DFT results

Ca₃Ag₃PSb₂ (space group P-62m, hexagonal) | PBEsol | second-order elastic constant C44: 39.04 GPa | ν (Hill average): 0.255 | longitudinal wave velocity of the polycrystalline aggregate: 4.352 km s⁻¹ | S-wave velocity of the polycrystalline material: 2.497 km s⁻¹ | θD^el: 292.9 K
PdCu₄Sb (space group F-43m, cubic), neutral N interstitial defect (Nᵢ), periodic cell with 24 atoms | r2SCAN | density of states within about 0.4 eV of the Fermi energy: 0.307 states/eV per atom
HfTi₂GeO₈ (space group Cm, monoclinic), In replacing Ti (InTi) (5-fold site), substituted fraction x = 1/6 | r²SCAN+rVV10 | ΔE_sub: 6.39 eV
Pd₃Sn (space group I4/mmm, tetragonal) | rev-vdW-DF2 | density of states within about 0.2 eV of the Fermi energy: 0.350 states/eV per atom | average vF: 7.877 10⁵ m/s
CuAg₃Zn₂Ge₂Se₈ (space group C2, monoclinic) | PBEsol | atomic volume: 23.6 Å3/atom
CsTiTe₂ (space group C2/c, monoclinic) | PBEsol | bulk modulus K: 13 GPa
kagome-staircase Ni₃V₂O₈, Ir replacing vanadium (Ir_V), substituted fraction x = 1/4 | HSE06 | ΔE_sub: 8.70 eV
NaRuBi₂O₆ (space group R3, rhombohedral), neutral native Na interstitial (Naᵢ), periodic cell with 30 atoms | optB88-vdW | density of states within about 0.4 eV of the Fermi energy: 0.507 states/eV per atom
Lu₂Te₃(001) surface (space group Fddd, orthorhombic), 18.9 Å slab | HSE06 | calculated Eg (direct): 1.561 eV
AgCuAl2Te4 (space group I-42m) | PET-OMat-S (machine-learned potential) | bulk modulus K: 46 GPa
InSnSb(11-20) surface (space group R3m, rhombohedral), 6.3 Å slab | r²SCAN+SOC | work function Φ: 4.10 eV
NaLi2LaP2 (space group P-3m1) | PBEsol | atomic volume: 18.8 Å3/atom
VCo₂NiSi₅(100) surface (space group Imm2, orthorhombic), 7.5 Å slab | PBEsol | density of states within about 0.2 eV of the Fermi energy: 0.407 states/eV per atom
Hf₂Si (space group I4/mcm, tetragonal), Cu replacing Hf (CuHf), x_Cu = 6.25% | r2SCAN | cell parameter a: 6.514 Å | lattice constant c: 5.173 Å | mean dopant-site bond length (CN = 15): 3.149 Å | ΔV/V (per-atom volumes): -1.304 %
Sc₂NiAs(010) surface (space group Amm2, orthorhombic), 3.7 Å slab | LDA | calculated electronic band gap: 0.00 eV
HgO (space group C2/c) | rev-vdW-DF2 | atomic volume: 16.7 Å3/atom [measured: HgO (Imm2): volume = 16.13 Å³/atom (diffraction)]